Compound  Space group  Case  lab value  Theory  Remark  Result
CuPt  P4/mmm, #123  -  -  EAM (force field)  -  volume 12.8 Å³ per atom
BaS₂  Cmcm, #63  -  -  DFT-PBEsol  -  static relative permittivity 10.1
NbW2MoSe8  Pmm2  -1.5% biaxial strain in the (010) plane  -  PBE+D3(BJ)  -  volume 19.6 Å³ per atom
RbCuTiN₂  P4̄m2, #115  -  -  DFT-r2SCAN  -  hole effective mass (harmonic mean over directions) 1.500 m0
α-CTa2  P-3m1  -  -  DFT-PBEsol  -  near-Fermi-level density of states (DOS, window half-width ≈ 0.2 eV) 0.232 states/eV per atom; average electron speed at the Fermi level 4.467 10⁵ m/s; arithmetic mean of the Voigt and Reuss shear moduli 148.3 GPa; Young's modulus E in the Hill approximation 376.8 GPa; elastic modulus C11 495.2 GPa; elastic modulus C12 170.4 GPa
HgTiO₂Cl₂  Pmm2, #25  -  -  DFT (LDA)  -  electron band mass 0.63 m0
Ni₂GaBi  Pmn2₁, #31  +0.8% (001) biaxial strain  -  MACE-MPA-0 (machine-learned potential)  -  strain energy Es 0.564 meV per atom; mean in-plane stress σ∥ (positive = tensile) 0.706 GPa
Ba₂SnZrO₆  P4/mmm, #123  -  -  DFT-PBE  without LO-TO splitting  highest optical phonon frequency at Γ 686 cm⁻¹
SrMgS₂  R3̄m, #166  +2% uniaxial deformation along [112̄0], cell otherwise fixed  -  DFT-PBE  -  theoretical bandgap energy 2.67 eV
TiWAl₄  Amm2, #38  -  -  DFT-r2SCAN  -  enthalpy of formation -0.24 eV per atom
TiPBr  P6̄m2, #187  +0.75% (0001) biaxial strain  -  vdW-DF2  -  softest optical mode frequency at q = 0 (negative if unstable) 14.79 cm⁻¹
ordered Sb₂Se₁.₅Te₁.₅  P2/m, #10  -  -  PET-OMAD-S+D3(BJ) (machine-learned potential)  -  arithmetic mean of the Voigt and Reuss shear moduli 21.58 GPa; Young's modulus E in the Hill approximation 56.43 GPa
NiNbO₂S₂  Pm, #6  at a pressure of 8 GPa  -  DFT-PBEsol  -  volume 12.8 Å³ per atom
ordered Ta₂.₅Nb₀.₅Sb  P4̄m2, #115  +1% (001) biaxial strain  -  LAK  -  volume 19.3 Å³ per atom
SrCd₃F₈  Pm3̄m, #221  at a pressure of 4 GPa  -  PET-OMat-S (machine-learned potential)  -  volume 13.9 Å³ per atom
ordered Ca₀.₅Sr₀.₅F₂  R3̄m, #166  -  -  optB88-vdW  without LO-TO splitting  highest optical phonon frequency at Γ 339 cm⁻¹
HfTaSe₄  P2/m, #10  -  -  PBE+D3(BJ)  -  near-Fermi-level density of states (DOS, window half-width ≈ 0.2 eV) 0.351 states/eV per atom
Hf₂Cr₃CN₄  R3̄m, #166  -  -  SevenNet-l3i5 (machine-learned potential)  -  enthalpy of formation -0.81 eV per atom
B2 AgZn  -  -  a = 3.16 Å (β', B2, medium-temperature phase)  DFT-r2SCAN  -  unit-cell parameter a 3.145 Å; volumetric mass density 9.252 g/cc; average nearest-neighbor distance ⟨dNN⟩ 2.723 Å; min. Ag–1NN distance 2.723 Å; longest Ag bond length in the first coordination shell 2.723 Å
Cd3MgS2Se2  Cmm2  -  -  DFT-PBEsol  -  volumetric mass density 4.693 g/cc; average nearest-neighbor distance ⟨dNN⟩ 2.515 Å; unit-cell parameter a 8.358 Å; cell length b 8.362 Å; c lattice constant 5.910 Å; average distance from the Mg site to its 4 nearest neighbors 2.512 Å
HgZn₅S₄Se₂  Cm, #8  +1.5% (001) biaxial strain  -  Stillinger-Weber (force field)  -  volume 22.1 Å³ per atom
TaWN₂  Pmm2, #25  +1% (010) biaxial strain  -  DFT-PBE  -  near-Fermi-level density of states (DOS, window half-width ≈ 0.2 eV) 0.397 states/eV per atom; average electron speed at the Fermi level 5.053 10⁵ m/s
ScIn₃Ga₂As₆  Cm, #8  -  -  PET-OMAD-S+D3(BJ) (machine-learned potential)  -  enthalpy of formation -0.24 eV per atom
TiSiTe₂  Pmm2, #25  at a pressure of 3 GPa  -  rev-vdW-DF2  -  total density of states (TDOS) at EF 0.527 states/eV per atom
GeInGa₃Te₇  P3m1, #156  at the lattice parameters of GeBiGa₃Te₇  -  r2SCAN+rVV10  -  average nearest-neighbor distance ⟨dNN⟩ 2.818 Å; average distance from the In site to its 6 nearest neighbors 2.974 Å
AlNO₄  P2₁, #4  -  -  DFT-PBEsol  -  transverse wave speed cT in a polycrystalline solid 2.970 km/s; θD^el 442.6 K; hole effective mass (harmonic mean over directions) 3.423 m0
ordered WSe₁.₅S₀.₅  -  two-dimensional crystal  -  DFT-r2SCAN  doubtful  ionisation energy 5.61 eV
Y₃ScO₆  P3m1, #156  -  -  DFT-PBEsol  -  enthalpy of formation -3.60 eV per atom
Cr₃Ag₂Se₆O₁₈  P1̄, #2  -  -  PBE+U  -  volume 15.5 Å³ per atom
WMoTe4  P-6m2  -  -  DFT-r2SCAN  -  electron band mass 0.48 m0
fcc Fe  -  -  volume 11.89 Å³/atom (diffraction)  DFT-PBE  not the ground state  volume 10.5 Å³ per atom
tetragonal BaTiO3  P4mm  -0.8% uniaxial strain along [001]  unstrained BaTiO3 (P4mm): volume 12.81 Å³/atom (298 K, diffraction)  DFT-PBE  -  volume 13.4 Å³ per atom